{"compound": "hexaindium heptasulfide", "space_group": "P21/m, No. 11", "system": "+1.5% (001) biaxial strain, out-of-plane dimension fixed", "method": "HSE06 hybrid DFT", "theoretical band gap [eV]": 0.99, "experimental value": "unstrained In6S7 (P21/m): band gap = 0.64 eV (single crystal, electrical conductivity and Hall coefficient against temperature)"}
{"compound": "Al4IrNiLu2", "space_group": "Amm2, No. 38", "system": "+3% (010) biaxial strain, out-of-plane dimension fixed", "method": "MS-PBEl", "theoretical band gap [eV]": 0.00}
{"compound": "Sn2CuAg2Pd", "space_group": "Immm, No. 71", "system": "fixed NiAg2CuSn2 cell", "method": "r2SCAN meta-GGA", "theoretical band gap [eV]": 0.00}
{"compound": "Ag3I2ClBr6", "space_group": "C2/m, No. 12", "method": "DFT (PBEsol)", "theoretical band gap [eV]": 0.23}